M06 gives LaH2Br in R-3m a theoretical smallest direct gap of 4.489 eV.

BLYP predicts that CMoNTi in I4̄m2, #119 has a theoretical band-gap energy of 0.00 eV.

PBEsol gives MgCdAs4 in P2221 (2 + 2 superlattice) (remark: doubtful) a static dielectric constant ε0 of 17.8.

PET-OMAD-S (machine-learned potential) predicts that MnP-type NiSi in Pnma (+2% biaxial strain in the (100) plane, other dimensions held) has a lowest optical phonon frequency at Γ (imaginary shown as negative) of 138.3 cm-1.

PBEsol gives CaGa₂O₇Sb₂ in R32, #155 a lowest optical phonon frequency at Γ (imaginary shown as negative) of -47.60 cm-1, a mean high-frequency relative permittivity of 3.917, an orientationally averaged refractive index in the long-wavelength limit of 1.979 and a signed birefringence (nε − nω) of -0.171.

PBEsol gives MoRh₂W₃ in Fmm2, #42 a formation energy per atom of 0.15 eV atom⁻¹.

r2SCAN gives O₄SbV in I4₁/amd, #141 a formation energy per atom of -1.98 eV atom⁻¹.

r2SCAN predicts that Ca₂Mg₃Pd₂ in C2/m, #12 has a distance from calcium to the closest atom in its first coordination shell of 3.023 angstrom and a longest Ca–neighbour distance in the first coordination sphere of 3.785 angstrom.

PET-MAD-S 1.6 (machine-learned potential) gives Cs4Br3I in Cmmm a lowest optical phonon frequency at Γ (imaginary shown as negative) of 21.30 cm-1.

PET-OMAD-S (machine-learned potential) gives BaZnSn in P63/mmc an average volume per atom of 30.5 Å^3/atom. In the lab, it shows a volume of 31.37 Å³/atom (diffraction).

MACE-MPA-0 (machine-learned potential) gives Mg₃S₄Te₂Zn₃ in P3m1, #156 an average volume per atom of 25.1 Å^3/atom.

PET-MAD-S 1.6 (machine-learned potential) gives In₂PSb in P3m1, #156 a bulk modulus B of 52 GPa.

PET-MAD-S 1.6 (machine-learned potential) gives TaZrWSi6 in Fmm2 a lowest optical phonon frequency at Γ (imaginary shown as negative) of 124.2 cm-1.

rev-vdW-DF2 predicts that Ba₄PbTe₅ in I4/mmm, #139 has a lowest optical phonon frequency at Γ (imaginary shown as negative) of -51.49 cm-1.

r2SCAN+rVV10 gives Al₂BeSe₃Te in P1, #1 (remark: doubtful) a hole effective mass (harmonic mean over directions) of 0.765 mₑ.

Stillinger-Weber (force field) predicts that Hg₂SeTe₂Zn in Cm, #8 has a modulus of rigidity (Hill average) of 18.08 GPa, a modulus of elasticity (Hill average) of 48.42 GPa, a ν (Hill average) of 0.339, a longitudinal wave velocity of the polycrystalline aggregate of 3.163 km/s, an aggregate shear-wave velocity VS of 1.562 km/s and a Debye temperature (elastic) of 168.2 K.